First-principles data

Formula; Symmetry; Case; Functional; Result; expt.
La2BiO2; I4/mmm; +3.38% shear strain between [001] and [100]; HSE12s; calculated energy gap 0.00 eV; -
S₃Se₂TeZn₆; P3m1; -; HSE06 hybrid DFT; calculated E_g (direct) 1.243 eV; -
GePtZr; F4̄3m; -; DFT-LDA; cell volume per atom 19.0 A^3/atom; GePtZr (Pnma): volume 16.91 Å³/atom (295 K, diffraction)
O; P4₂/mnm; at 4.5 gigapascals; rVV10; highest spin moment of any atom 0.810 Bohr magnetons; -
BiIn₂N₆Sc₃; P3m1; -; GGA-PBEsol; formation energy -0.81 eV/atom; -
Cl₂CuK; I4̄2d; biaxially strained by +1.5% in the (001) plane; r2SCAN meta-GGA; "lowest zone-centre optic mode frequency (negative when imaginary) 46.48 1/cm; relative permittivity ε_r (electronic contribution, averaged over directions) 3.133; zero-frequency electronic refractive index (directional average) 1.770"; -
CSZr₂ MAX phase; -; biaxially strained by -1.5% in the (101̄0) plane; DFT-LDA; DOS near E_F (about ±0.2 eV) 0.205 states/eV per atom; -
CoSi₂TaZr; F222; -; GGA-PBEsol; "unit cell dimension a 5.327 Å; cell parameter along the b axis 5.329 Å; cell length c 10.93 Å; ρ_calc 8.288 g/cm3; ⟨d_NN⟩ 2.485 Å; average distance from Co to its 8 nearest neighbors 2.562 Å"; -